Simulation summary

PbSrTi2O6 in P4/mmm, tetragonal | SevenNet-0 (machine-learned potential) | V/N 12.4 Å3/atom
InSbTe4 in Cmmm, orthorhombic | GGA-PBEsol | wavenumber of the lowest-lying optical phonon at the Brillouin zone centre (negative if imaginary) -59.55 cm^-1
6H-SiC, biaxial ε∥ = -1%, (0001) plane | GFN1-xTB (tight binding) | orientationally averaged effective hole mass (harmonic average) 1.020 m0 | strain-induced change in total energy 3.534 meV atom⁻¹ | average in-plane stress (σxx + σyy)/2 (tensile > 0) -5.091 GPa; vs expt.: SiC (6H, P63mc): hole mass 1 m_e (p-type, Hall measurements)
TiO2 in Fd-3m, cubic | PBE0 | theoretical band gap Eg 5.84 eV; vs expt.: TiO2 (anatase, I41/amd): band gap 3.25 eV
ScYN2 in P4/mmm | MACE-MPA-0 (machine-learned potential) | bulk modulus B 184 GPa
PdPtSbI in P3m1, trigonal | r²SCAN | ρ_calc 9.903 g/cc | avg. NN distance rNN 2.785 Å | cell length a 4.106 Å | average distance from the Sb site to its 6 nearest neighbors 2.739 Å
α-quartz SiO2 in P3121, trigonal, at a pressure of 10 GPa | GGA-PBEsol | V/N 10.7 Å3/atom; vs expt.: SiO2 (P3221) at ambient pressure: volume 12.56 Å³/atom (298 K, diffraction)
HfSiN2O in Cm | GGA-PBEsol (remark: doubtful) | orientationally averaged effective hole mass (harmonic average) 1.440 m0
SnSi5C6 in P3m1, trigonal, biaxial ε∥ = -4.5%, (0001) plane | GGA-PBE | strain-induced change in total energy 80.61 meV atom⁻¹ | average in-plane stress (σxx + σyy)/2 (tensile > 0) -27.25 GPa
W2SSe3, sheet | GGA-PBEsol | orientationally averaged effective hole mass (harmonic average) 0.410 m0
SnZrS2Se2 in P-3m1 | PBE+D3(BJ) | heat of formation -0.93 eV per atom
Li2SbNbO6 in R-3, rhombohedral, under uniaxial strain of +1.5% in the [0001] direction, other dimensions fixed | GLLB-SC | theoretical min. direct gap 5.468 eV